Computed values

YBiO₃ (space group C2/c), Ge replacing Bi, 1 out of 8
functional: HSE
calculated widest band gap in the vicinity of the Fermi level: 2.069 eV
calculated gap between the highest occupied and lowest unoccupied levels: 2.069 eV
total magnetization of the cell: 1 μB
largest on-site spin moment: 0.148 μB
experimental value: YBiO3 (defective fluorite-type cubic, Fm-3m): smallest direct gap = 3.6 eV (film, spectroscopic ellipsometry and optical transmission)

AlPS₄ (space group C2/m), neutral missing S atom (1-fold site), 48 atoms/cell
functional: r²SCAN+D3(BJ)
calculated widest band gap in the vicinity of the Fermi level: 2.028 eV
calculated gap between the highest occupied and lowest unoccupied levels: 2.028 eV

beta-ZnP₂, Ga replacing P (site 3 of 4), 1 out of 16
functional: DSH+SOC
calculated widest band gap in the vicinity of the Fermi level: 0.908 eV
calculated gap between the highest occupied and lowest unoccupied levels: 0.908 eV
experimental value: undoped ZnP2 (beta, monoclinic, P21/c): band gap = 1.6 eV (exciton optical spectroscopy)

ordered CdS₀.₅Se₀.₅ (space group Pm), neutral missing Se atom (site 2 of 3), 24 atoms/cell
functional: HSE
calculated widest band gap in the vicinity of the Fermi level: 1.952 eV
calculated gap between the highest occupied and lowest unoccupied levels: 1.952 eV

M'-YTaO4 (space group P2/c), Gd substituting for Ta, 1 in 4
functional: B3LYP
calculated widest band gap in the vicinity of the Fermi level: 3.734 eV
calculated gap between the highest occupied and lowest unoccupied levels: 1.916 eV
total magnetization of the cell: 5 μB
largest on-site spin moment: 6.809 μB
experimental value: YTaO4 (P2/c): optical gap = 5.1 eV (at an unstated temperature, from absorption and luminescence, on a powder)

RbMgBiCl₆ (space group P312)
functional: LAK
calculated widest band gap in the vicinity of the Fermi level: 4.593 eV
calculated gap between the highest occupied and lowest unoccupied levels: 4.593 eV

CaV₂O₆ (space group C2/m)
functional: RS-DDH
calculated widest band gap in the vicinity of the Fermi level: 5.253 eV
calculated gap between the highest occupied and lowest unoccupied levels: 5.253 eV

ordered W₀.₂₅Mo₀.₇₅S₂ (space group P6̄m2)
functional: M06-HF
calculated widest band gap in the vicinity of the Fermi level: 6.142 eV
calculated gap between the highest occupied and lowest unoccupied levels: 6.142 eV